{"compound": "Mn2ZnAs2", "space_group": "P-3m1", "method": "HSE06+D3", "remark": "D3 may have made this false; in its own antiferromagnetic order", "magnetization M [μB/atom]": 0.00}
{"compound": "C15 HfCo2", "space_group": "No. 227", "method": "PBE", "magnetization M [μB/atom]": 0.41}
{"compound": "hexagonal CuS", "method": "r²SCAN", "magnetization M [μB/atom]": 0.00}
{"compound": "Ni2VGa", "space_group": "Fm-3m", "method": "LAK", "magnetization M [μB/atom]": 0.00}
{"compound": "Cu2O(SO4)", "space_group": "C2/m", "method": "rVV10", "remark": "in its own antiferromagnetic order", "magnetization M [μB/atom]": 0.00, "experiment": "CuS0.5O2.5 (alloy, C2/m): saturation moment per atom 0.0575 μB (along b, 1.5 K, neutron diffraction)"}
{"compound": "ureyite (NaCrSi2O6)", "method": "r2SCAN0", "magnetization M [μB/atom]": 0.30}
{"compound": "Eu3S4", "space_group": "I-43d", "method": "HSEsol", "magnetization M [μB/atom]": 2.71}
{"compound": "Ni2P", "space_group": "P-62m", "method": "rVV10", "magnetization M [μB/atom]": 0.00}
{"compound": "fayalite (Fe2SiO4)", "method": "r2SCAN0", "remark": "in its own antiferromagnetic order", "magnetization M [μB/atom]": 0.00}
{"compound": "Heusler Ni2MnIn", "method": "revTPSS", "magnetization M [μB/atom]": 1.09, "experiment": "net moment 1.1 μB/atom"}
{"compound": "lacunar spinel AlV4S8", "space_group": "No. 216", "method": "vdW-DF3-opt2", "magnetization M [μB/atom]": 0.06}
{"compound": "LiFePO4", "space_group": "Pnma", "method": "revPBE", "remark": "in its own antiferromagnetic order", "magnetization M [μB/atom]": 0.00, "experiment": "saturation moment per atom 0.6286 μB (orthorhombic olivine, single crystal, in a saturating field, 5 K, pulsed-field magnetization)"}
{"compound": "face-centered cubic Ir", "method": "PBE+D3", "magnetization M [μB/atom]": 0.00}
{"compound": "Ni3TeO6", "space_group": "R3", "method": "PBE0", "remark": "in its own antiferromagnetic order", "magnetization M [μB/atom]": 0.00}
{"compound": "GdMnO3", "space_group": "Pnma", "method": "optB86b-vdW", "magnetization M [μB/atom]": 0.60}
{"compound": "Fe2As", "space_group": "P4/nmm", "method": "PBE+D3", "remark": "in its own antiferromagnetic order", "magnetization M [μB/atom]": 0.00}